Simulation summary

orthorhombic ordered Hf0.5Zr0.5O2 [P21212] by DFT (PBE) -> energy of formation -3.49 eV/atom
orthorhombic Ti2SrSnO6 [Amm2] by DFT (PBE) (remark: doubtful) -> hole mass (harmonic mean over directions) 1.153 m_e
moschelite (HgI) [I4/mmm], P = 1 GPa by DFT-LDA -> calculated band gap 1.05 eV; vs experiment: HgI (I4/mmm): band gap = 2.37 eV (at 300 K, by optical absorption, on a single crystal)
Dy2Co3Ga7Ge2 [Cmcm] by DFT (PBE) -> volume 15.9 Å³/atom
MgSnZn2O4 [P-42m], at 12 GPa by rev-vdW-DF2 -> mean electron mass 0.40 m_e
CeTe [Fm-3m], +1.5% biaxial strain in the (001) plane by DFT (PBE) -> calculated band gap 0.00 eV
monoclinic VTiRb6O7 [Pc] by PBE+U -> net moment 0.07 μB/atom
InBSb2 [P3m1] by PET-OMat-S (machine-learned potential) -> energy of formation 0.42 eV/atom